formula, symmetry, case, functional, remark, result, experimental value
monoclinic Cu2CdSiS2Se2, C2, "point defect Hg_Cd, 1 in 4", GW (G0W0@r2SCAN), -, calculated largest gap near EF 1.204 eV; calculated energy separation between the highest filled and lowest empty states 1.204 eV, -
monoclinic Cs2CaSe2, C2/c, "point defect P_Se, 1 in 12", HISS, -, calculated largest gap near EF 1.987 eV; calculated energy separation between the highest filled and lowest empty states 1.987 eV; net spin magnetization integrated over the cell 1 μ_B; highest spin magnetic moment among all atomic sites 0.605 μ_B, -
CaIrO3-type MgSiO3, -, -, HSE06, -, calculated largest gap near EF 7.099 eV; calculated energy separation between the highest filled and lowest empty states 7.099 eV, "MgSiO3 (enstatite, Pbca): band gap 8.8 eV (300 K, normal-incidence specular reflectance)"
rhombohedral Ca4NiO6, R-3c, "point defect Pt_Ni, 1 in 4", r2SCAN, -, calculated largest gap near EF 1.456 eV; calculated energy separation between the highest filled and lowest empty states 1.456 eV, -
triclinic ordered PbSnS1.5Te0.5, P-1, "neutral point defect V_Sn, 32-atom cell", HSE12s, -, calculated largest gap near EF 0.404 eV; calculated energy separation between the highest filled and lowest empty states 0.170 eV, -
trigonal Ga4Al2P5As, P3m1, -, HSE06, -, calculated largest gap near EF 2.041 eV; calculated energy separation between the highest filled and lowest empty states 2.041 eV, -
monoclinic K2CdN12, C2/m, "neutral point defect Cd_i, 45-atom cell", r2SCAN, -, calculated largest gap near EF 2.958 eV; calculated energy separation between the highest filled and lowest empty states 2.958 eV, -
trigonal CoC6N6H3, P-31m, "neutral point defect Li_i, 32-atom cell", HSE06, -, calculated largest gap near EF 3.184 eV; calculated energy separation between the highest filled and lowest empty states 2.488 eV; net spin magnetization integrated over the cell 1 μ_B; highest spin magnetic moment among all atomic sites 0.807 μ_B, -
Rb4AuICl2, P2/m, "neutral I vacancy, 32-atom cell", PBE0, -, calculated largest gap near EF 2.827 eV; calculated energy separation between the highest filled and lowest empty states 1.402 eV; net spin magnetization integrated over the cell 1 μ_B; highest spin magnetic moment among all atomic sites 0.009 μ_B, -
orthorhombic ordered In0.75Al0.25N, Pmm2, "neutral point defect V_Al, 32-atom cell", DD-RSH-CAM, -, calculated largest gap near EF 0.524 eV; calculated energy separation between the highest filled and lowest empty states 0.524 eV; net spin magnetization integrated over the cell 3 μ_B; highest spin magnetic moment among all atomic sites 0.630 μ_B, -
chalcopyrite ZnSiAs2, -, "point defect Nb_Zn, 1 in 10", DD-RSH-CAM, -, calculated largest gap near EF 0.579 eV; calculated energy separation between the highest filled and lowest empty states 0.579 eV; net spin magnetization integrated over the cell 1 μ_B; highest spin magnetic moment among all atomic sites 0.728 μ_B, undoped ZnSiAs2 (I-42d): band gap 1.7 eV
chalcopyrite CuInS2, -, "point defect Ga_Cu, 1 in 8", HSE06, -, calculated largest gap near EF 0.794 eV; calculated energy separation between the highest filled and lowest empty states 0.000 eV, "undoped CuInS2 (tetragonal, I-42d): band gap 1.5 eV (direct)"
monoclinic ordered In0.125Ga0.875P0.625As0.375, Pm, -, HSE06, -, calculated largest gap near EF 1.802 eV; calculated energy separation between the highest filled and lowest empty states 1.802 eV, -
chalcopyrite AgAlS2, -, "point defect Ta_Ag, 1 in 10", HSE06, -, calculated largest gap near EF 1.927 eV; calculated energy separation between the highest filled and lowest empty states 0.535 eV; net spin magnetization integrated over the cell 4 μ_B; highest spin magnetic moment among all atomic sites 1.832 μ_B, "undoped AgAlS2 (I-42d): band gap 3.13 eV (single crystal, room-temperature gap)"
monoclinic Bi2GeO5, Cm, -, AM05, -, calculated largest gap near EF 2.019 eV; calculated energy separation between the highest filled and lowest empty states 2.019 eV, "Bi2GeO5 (orthorhombic, Cmc21): optical gap 3.35 eV (powder, nanostructure, from absorption edge near 370 nm, nanosheet microflowers, UV-vis diffuse reflectance)"
tetragonal Cs2BiCl5, I4mm, "neutral point defect Cl_i, 32-atom cell", HSE06, -, calculated largest gap near EF 3.233 eV; calculated energy separation between the highest filled and lowest empty states 0.897 eV; net spin magnetization integrated over the cell 1 μ_B; highest spin magnetic moment among all atomic sites 0.173 μ_B, -
tetragonal Sr3SiO5, I4/mcm, -, PBEsol, -, calculated largest gap near EF 3.890 eV; calculated energy separation between the highest filled and lowest empty states 3.890 eV, -
Cd3Se2Te, P31m, "Al substituting for Cd (next to 4 Se), 1 in 18", PBEsol+D3, -, calculated largest gap near EF 0.296 eV; calculated energy separation between the highest filled and lowest empty states 0.000 eV, -
monoclinic ordered Mg0.25Zn0.75O, Cc, "neutral point defect Zn_i, 32-atom cell", GW (G0W0@r2SCAN), -, calculated largest gap near EF 1.929 eV; calculated energy separation between the highest filled and lowest empty states 1.929 eV, "Mg0.25Zn0.75O (alloy, wurtzite, P63mc): band gap 3.8 eV (film, 300 K, optical absorption)"
triclinic Be13AsTe12, P-1, middle pair, MS-B86bl, -, calculated largest gap near EF 1.840 eV; calculated energy separation between the highest filled and lowest empty states 0.000 eV, -
BN, P-6m2, "neutral B vacancy (site 2 of 2), 48-atom cell", HSE06, -, calculated largest gap near EF 2.685 eV; calculated energy separation between the highest filled and lowest empty states 0.000 eV; net spin magnetization integrated over the cell 3 μ_B; highest spin magnetic moment among all atomic sites 0.623 μ_B, undoped BN (P-6m2): optical gap 6.04 eV (deep-UV cryogenic micro-photoluminescence of the exciton)
tetragonal FeGaAl, I4mm, -, HSE06, -, calculated largest gap near EF 0.968 eV; calculated energy separation between the highest filled and lowest empty states 0.968 eV, -
rhombohedral Al6Ge5, R-3c, "point defect P_Ge (6-fold site), 1 in 30", rev-vdW-DF2, -, calculated largest gap near EF 0.312 eV; calculated energy separation between the highest filled and lowest empty states 0.000 eV, -
orthorhombic Sr2CdAs2, Cmc21, "point defect Sn_As (6-fold site), 1 in 12", PBE0, doubtful, calculated largest gap near EF 0.958 eV, -
orthorhombic TiSi3O8, Pmmm, -, DD-RSH-CAM, -, calculated largest gap near EF 4.179 eV; calculated energy separation between the highest filled and lowest empty states 4.179 eV, -
monoclinic ordered PbSnSe0.5Te1.5, C2/m, -, HSE06, -, calculated largest gap near EF 0.557 eV; calculated energy separation between the highest filled and lowest empty states 0.557 eV, -
tetragonal ZnGa2S4, P-42m, -, DD-r2SCANH, -, calculated largest gap near EF 3.668 eV; calculated energy separation between the highest filled and lowest empty states 3.668 eV, -
monoclinic ordered Ge0.8Si0.2, C2/m, -, HSE06@PBE, -, calculated largest gap near EF 0.928 eV; calculated energy separation between the highest filled and lowest empty states 0.928 eV, "Ge0.8Si0.2 (alloy, Fd-3m): band gap 0.86 eV (single crystal)"
orthorhombic Li3ClI2, Imm2, "point defect Se_I, 1 in 10", r2SCAN, -, calculated largest gap near EF 3.548 eV; calculated energy separation between the highest filled and lowest empty states 1.004 eV, -
monoclinic Sc5GaN6, C2/m, "neutral point defect V_Sc (site 1 of 3), 36-atom cell", HSE06, "doubtful: the moment doesn't fit the electron count, so bands are partly filled on this k-mesh", calculated largest gap near EF 1.262 eV; calculated energy separation between the highest filled and lowest empty states 0.000 eV; net spin magnetization integrated over the cell 2.25 μ_B; highest spin magnetic moment among all atomic sites 0.282 μ_B, -
KSbO3-type KBiO3, -, -, HSE06, -, calculated largest gap near EF 2.079 eV; calculated energy separation between the highest filled and lowest empty states 2.079 eV, KBiO3 (phase not stated): band gap 2.04 eV
rhombohedral CsK2Au3Sb2, R-3m, -, LAK, -, calculated largest gap near EF 1.298 eV; calculated energy separation between the highest filled and lowest empty states 1.298 eV, -